Calculated properties

compound; symmetry; system; theory; volume per atom [Å³/atom]; measured
tetragonal AgInMo2O8 (silver indium molybdate); I-4; at 5 GPa; PBE; 12.1; -
PbF2; Fm-3m; +3% biaxial strain in the (111) plane; LAK; 18.2; unstrained PbF2 (Fm-3m): volume = 17.46 Å³/atom (diffraction)